Ag2CdF6Pd [C2/m, monoclinic] was studied in r2SCAN, where its energy above hull equals 51 meV/atom, its cohesive energy equals 3.22 eV/atom and its density equals 6.32 g/cm³.
Within r2SCAN, Mn3Nb2Rh [P63/mmc, hexagonal] is found to have a formation energy of -0.21 eV/atom.
Cl3H2Ti [P63/mmc, hexagonal] was studied in HSE06, where its computed band gap equals 2.53 eV.
Within r2SCAN+U+rVV10, Br4Rb2V [I4/mmm, tetragonal] is found to have a formation energy of -1.65 eV/atom.
Ni3TeO6 [R3] was studied in r2SCAN+U, where its elastic constant (C11) equals 312 GPa, its elastic constant (C12) equals 138 GPa, its elastic constant (C13) equals 117 GPa, its elastic constant (C33) equals 275 GPa, its elastic constant (C44) equals 85.3 GPa and its elastic constant (C14) equals 3.9 GPa.
C13H18N2O3Sn [P-1, triclinic] was studied in r2SCAN+SOC, where its valence spin splitting equals 0.00 meV, its valence spin splitting coefficient α equals 0.00 eV Å, its conduction spin splitting equals 0.00 meV and its conduction spin splitting coefficient α equals 0.00 eV Å.
Ba4O12Sc3U [Im-3m, cubic] was studied in r2SCAN, where its net spin moment (with spin-orbit coupling) equals 0.97 μB per formula unit.
Cl4NaPu [P4/mmm, tetragonal] was studied in r2SCAN+rVV10, where its site moments (Pu) equals 4.79 μB.
Within r2SCAN, Ti2Co2Cu2GaAl [P-4m2] is found to have a net magnetic moment of 0.00 μB/atom.
Within HSE06, Cs2SrCuCl6 [I4/mmm] is found to have a computed least direct gap of 2.96 eV.
Within r2SCAN, lithium niobate [Pbcm, orthorhombic] is found to have a volume of 10.6 Å³/atom. In experiments on LiNbO3 (R3c), the volume is 10.62 Å³/atom (293 K, diffraction).
MgNiSiO4 [Pnma] was studied in HSE06, where its computed least direct gap equals 5.66 eV.